Calculated properties

ReMo3Se8 (Imm2), substitutional arsenic on the selenium site (site 4 of 4), 1 out of 16
functional: mBEEF
remark: doubtful: it includes the strain energy of another functional's geometry
ΔE_sub: -0.15 eV

CaCu2Zn2 (I4/mmm), Ag substituting for Zn, 1 in 10
functional: HISS
electronic density of states near the Fermi level (within about 0.4 eV): 0.348 states/eV per atom

Pd (Cmcm)
functional: mBEEF
electronic density of states near the Fermi level (within about 0.4 eV): 1.751 states/eV per atom

bismuth (P6_3/mmc), (10-10) face, 9.3-Å-thick slab
functional: r2SCAN
surface energy: 0.21 J/m^2
experiment: Bi (phase not stated): mean surface energy = 0.501 J/m² (509 to 518 K)

YLiPo2 (R-3m), neutral missing yttrium atom, supercell size: 28 atoms
functional: PBEsol
remark: doubtful
total magnetization of the cell: 0.981 μB

tungsten(VI) oxide (P2_1/m)
functional: rev-vdW-DF2
calculated E_gap: 0.79 eV
experiment: WO3 (P21/c): band gap = 2.6 eV (n-type)

Ni4Pt5 (I4/mmm)
functional: r2SCAN
total magnetic moment per atom: 0.61 μB/atom

Al4InP4As (R3m), neutral indium antisite on the aluminum site (site 2 of 4), pure-element reservoirs, 40-atom supercell
functional: PBEsol
E_f: 0.75 eV

barium indate (Pmm2), neutral hydrogen interstitial defect, supercell size: 36 atoms
functional: r2SCAN
total magnetization of the cell: 1 μB
max. atomic spin moment ms: 0.151 μB

Ni7PtCoPd3 (Pmm2)
functional: r2SCAN
remark: doubtful: the cell isn't fully relaxed
mean atomic volume: 12.3 Å³ per atom

Ga3Al2P4Sb (Cm)
functional: PET-MAD-S 1.6 (machine-learned potential)
E_f: -0.50 eV/atom

ZrBrCl (R3m), sheet, 1 layer
functional: r2SCAN
remark: doubtful
VBM depth below vacuum: 4.18 eV

WC-type NbN (P-6m2)
functional: rev-vdW-DF2
electronic density of states near the Fermi level (within about 0.4 eV): 0.155 states/eV per atom

Hg5CdTe6 (P1), neutral missing tellurium atom (site 1 of 6), supercell size: 24 atoms
functional: rVV10
calculated energy of the lowest unoccupied state relative to the highest occupied state: 0.039 eV

stibnite antimony sulfide (Pnma)
functional: HSE06+D3(BJ)
calculated maximum gap around the Fermi energy: 1.894 eV
calculated energy of the lowest unoccupied state relative to the highest occupied state: 1.894 eV
experiment: band gap = 1.7 eV (orthorhombic stibnite, single crystal, optical absorption)

Cd3S2Te (C2/c)
functional: PET-OMAD-S+D3(BJ) (machine-learned potential)
E_f: -0.47 eV/atom